compound & symmetry & case & functional & result & measured \\
\hline
CH3Cl & P2_1/c & under an applied pressure of 4 GPa & DD-r2SCANH & theoretical minimum vertical band gap 8.811 eV & - \\
Sr2CaSe3 & Cmcm & - & PBEsol & theoretical minimum vertical band gap 1.749 eV & - \\
ordered Mg0.5Zn0.5S0.875Se0.125 & P3m1 & - & PBEsol & theoretical minimum vertical band gap 1.909 eV & - \\
Sr2MgH6 & P-3m1 & - & M06-SX & theoretical minimum vertical band gap 4.820 eV; hole eff. mass (directional harmonic avg.) 0.743 m₀ & - \\
ordered GaSe0.625S0.375 & P3m1 & under an applied pressure of 0.5 GPa & rVV10 & theoretical minimum vertical band gap 0.494 eV & - \\
C10H10Br6IN2P & C2/m & - & RS-DDH & theoretical minimum vertical band gap 2.552 eV & - \\
Bi3GaS3Te3 & Pm & +2.4% (001) biaxial strain, out-of-plane dimension fixed & GW (G₀W₀@r2SCAN) & theoretical minimum vertical band gap 1.357 eV; median energy of optical transitions 3.626 eV & - \\
HfO2 & Pbca & - & HSE06 & theoretical minimum vertical band gap 5.999 eV & HfO2 (monoclinic, P21/c): smallest direct gap 5.61 eV (powder, 300 K, diffuse reflectance) \\
Sn2H2Cl4 & P21/c & - & PBE0-1/3 & theoretical minimum vertical band gap 5.780 eV & - \\
ordered BeS0.2Te0.8 & Imm2 & - & evGW@r2SCAN & theoretical minimum vertical band gap 2.770 eV & - \\
ordered Sr2Sn0.5Ge0.5O4 & Cmmm & - & HSE06 & theoretical minimum vertical band gap 4.466 eV & - \\
ordered Hf0.5Ti1.5SiC3 & P3m1 & +2.4% [11-20] uniaxial strain, lateral dimensions fixed & B3PW91 & theoretical minimum vertical band gap 1.921 eV & - \\
LaTlSeTe & P-6m2 & (0001) in-plane biaxial strain of -1.6% & HSE06 & theoretical minimum vertical band gap 2.684 eV; strain energy Es 3.616 meV/atom; half-trace of the in-plane stress tensor (compression negative) -1.018 GPa & - \\
tetragonal barium tungsten oxide & - & +4.5% shear deformation between [001] and [110] & r2SCANh & theoretical minimum vertical band gap 6.128 eV & - \\
Zn3P2O8 & P-1 & - & HSE06 & theoretical minimum vertical band gap 5.478 eV; hole eff. mass (directional harmonic avg.) 1.762 m₀ & - \\
Cu3Al2GaSe6 & C2 & in the Cu3Al2InSe6 lattice & r2SCAN0 & theoretical minimum vertical band gap 2.359 eV & - \\
trigonal potassium germanium fluoride & - & +2.4% (0001) biaxial strain, out-of-plane dimension fixed & LDA & theoretical minimum vertical band gap 5.736 eV & - \\
C6H8As2 & P2_1/c & - & HSE06+D3(BJ) & theoretical minimum vertical band gap 1.729 eV; hole eff. mass (directional harmonic avg.) 0.469 m₀ & - \\
C6H2F4O2 & P2_1/c & under an applied pressure of 2 GPa & r2SCAN+rVV10 & theoretical minimum vertical band gap 3.279 eV & - \\
SbAs3Se6 & P2_1/m & uniaxial strain ∥ [100]: -0.8% & MN15 & theoretical minimum vertical band gap 2.469 eV & - \\
hexagonal WO3 & P6/mmm & +1.12% shear strain between [1-100] and [0001] & HSE06 & theoretical minimum vertical band gap 2.505 eV; strain energy Es 0.403 meV/atom; shear component of the stress tensor 0.751 GPa & unstrained WO3 (P21/c): smallest direct gap 3.5 eV (direct optical gap, photoelectrochemical) \\
Hf2Pt3SSe9 & Cm & - & r2SCAN+D3(BJ) & theoretical minimum vertical band gap 0.880 eV & - \\
B7NP6 & R3m & - & PBEsol & theoretical minimum vertical band gap 0.862 eV & - \\
Na2ScBiSe2S2 & P2/m & - & r²SCAN & theoretical minimum vertical band gap 2.136 eV & - \\
alpha-CF4 & C2/c & - & DD-PBE0 & theoretical minimum vertical band gap 17.31 eV & - \\
SnSi5Ge6 & P3m1 & - & HSE06 & theoretical minimum vertical band gap 0.152 eV & - \\
Rb3NbO8 & I-42m & - & LDA & theoretical minimum vertical band gap 2.870 eV & - \\
ordered KTa0.75Nb0.25O3 & Im-3m & (111) in-plane biaxial strain of +1% & HSE12 & theoretical minimum vertical band gap 3.706 eV & - \\
ordered Mg0.5Cd0.5GeP1.5As0.5 & P1 & - & PBEsol & theoretical minimum vertical band gap 1.054 eV & - \\
aluminium(II) oxide & Imm2 & - & HSE06 & theoretical minimum vertical band gap 3.347 eV; hole eff. mass (directional harmonic avg.) 1.301 m₀ & - \\
anticotunnite dilithium oxide & - & uniaxial strain ∥ [001]: +1.5% & HSE06 & theoretical minimum vertical band gap 7.395 eV; strain energy Es 0.470 meV/atom; uniaxial stress (+ tensile, − compressive) 1.989 GPa & - \\
Ra2Sr2SiGe & P-4m2 & on the lattice of Ba2Sr2SiGe & HSE12s & theoretical minimum vertical band gap 0.386 eV & - \\